DFT results

Calculations on BaCd<sub>2</sub>P<sub>2</sub> (P-3m1) (+3% equibiaxial strain in (11-20)) with WC yield a calculated energy gap of 0.33 eV. In experiments on unstrained BaCd2P2 (P-3m1), the band gap is 1.46 eV (powder, photoluminescence).
With Stillinger-Weber (force field), we obtain for ordered Cd<sub>0.2</sub>Zn<sub>0.8</sub>Se<sub>0.8</sub>Te<sub>0.2</sub> (R3m) (+2% equibiaxial strain in (0001)) an atomic volume of 25.3 A^3/atom.
With DFT-PBEsol, we obtain for YScSb (P4/nmm) an E<sub>f</sub> of -0.93 eV atom⁻¹.
With WC, we obtain for MnCoZn2 (I4/mmm) (at 6 GPa) an average DOS within approximately ±0.2 eV of the Fermi level of 0.567 states/eV per atom, a Fermi velocity averaged over the Fermi surface of 4.246 10⁵ m/s, an electron spin polarization in an energy window around E<sub>F</sub> of -37.07 % and a largest local magnetic moment (spin contribution) of 3.072 μ_B.
With r²SCAN+D3(BJ), we obtain for TiPtTe4 (P2/m) an average DOS within approximately ±0.2 eV of the Fermi level of 0.515 states/eV per atom.
With DFT (r2SCAN), we obtain for Nb<sub>6</sub>GaCo (Pm-3) a mass per unit volume of 8.541 g/cm3, a mean NN distance of 2.581 angstrom, an a-axis length of 5.109 angstrom and an average distance from the Ga site to its 12 nearest neighbors of 2.871 angstrom.
Calculations on Bi2FeScO6 (P4/mmm) with DFT (LDA) (remark: doubtful: it includes the strain energy of another functional's geometry) yield an E<sub>f</sub> of -2.02 eV atom⁻¹.
With PET-OMat-S (machine-learned potential), we obtain for rhombohedral USrO<sub>4</sub> an atomic volume of 14.0 A^3/atom.
With PBEsol+U+SOC, we obtain for RbMgCrI<sub>6</sub> (P312) a net spin moment of 0.34 μB/atom.
With HSE06+D3(BJ), we obtain for AsTe<sub>2</sub> (C2/m) (remark: doubtful: the k-points may have missed a band edge, or a crossing of bands) a calculated minimum direct energy gap of 0.679 eV.
With PET-MAD-S 1.6 (machine-learned potential), we obtain for La<sub>2</sub>HfRh<sub>4</sub>Ge<sub>3</sub> (P-4m2) an atomic volume of 19.1 A^3/atom.
With LAK, we obtain for ordered Mo<sub>0.5</sub>W<sub>0.5</sub>B<sub>2</sub> (R-3m) (R-3m atomic arrangement with 0% mixed pairs) an average DOS within approximately ±0.4 eV of the Fermi level of 0.273 states/eV per atom.